Computed values

- CaSiSr (Pnma): r²SCAN enthalpy of formation -0.55 eV/atom
- BO$_4$V (P3$_1$21): r2SCAN+U enthalpy of formation -2.43 eV/atom
- PaPtAl (F-43m): r²SCAN enthalpy of formation -0.77 eV/atom
- Ag (Amm2): r2SCAN+rVV10 enthalpy of formation 0.08 eV/atom
- CsSiTe$_2$ (P4$_2$/nmc): r²SCAN enthalpy of formation -0.66 eV/atom
- LiPt (Cmcm): r²SCAN enthalpy of formation -0.35 eV/atom
- CrSe$_2$ (Fd-3m): r2SCAN+rVV10 enthalpy of formation -0.62 eV/atom
- fcc Ir (Fm-3m): r²SCAN enthalpy of formation 0.00 eV/atom
- Pa$_4$SSe (P4/nmm): r2SCAN+D4 enthalpy of formation -0.84 eV/atom
- Zr3Ni6Al2 (R-3m): r²SCAN enthalpy of formation -0.51 eV/atom
- GePt$_5$Sc (I4/mmm): r²SCAN enthalpy of formation -0.84 eV/atom
- AgNb$_2$O$_6$ (P2$_1$/c): r²SCAN enthalpy of formation -2.26 eV/atom
- ε-Fe2N-type CV$_2$: r²SCAN enthalpy of formation -0.56 eV/atom [measured: CV2 (phase not stated): formation enthalpy -147.5 kJ/mol (298 K)]
- Ti2Mo2ZnC3 (P63/mmc): r²SCAN enthalpy of formation -0.57 eV/atom
- Ge$_6$NiSc$_2$ (C2/m): BEEF-vdW enthalpy of formation -0.41 eV/atom
- CsMg2Cu3P2 (R-3m): PBEsol enthalpy of formation -0.23 eV/atom
- ClInSe (P2$_1$/c): r2SCAN+rVV10 enthalpy of formation -1.04 eV/atom
- WN2 (P6422): r²SCAN enthalpy of formation -0.30 eV/atom
- TlCaF5·H2O (Cm): r2SCAN+rVV10 enthalpy of formation -2.39 eV/atom
- Rb3Sc3Te2Se4 (P-3m1): r2SCAN+rVV10 enthalpy of formation -1.71 eV/atom
- N$_4$ThZr$_2$ (Cmcm): HSE06 enthalpy of formation -1.72 eV/atom
- KTaO3 (Pm-3m): r²SCAN enthalpy of formation -2.93 eV/atom [measured: formation enthalpy -1408 kJ/mol, or -2.919 eV/atom (perovskite, powder, calorimetry)]
- HfSiTe (P4/nmm): r²SCAN enthalpy of formation -0.79 eV/atom
- RbScO2 (P63/mmc): HSE06 enthalpy of formation -2.77 eV/atom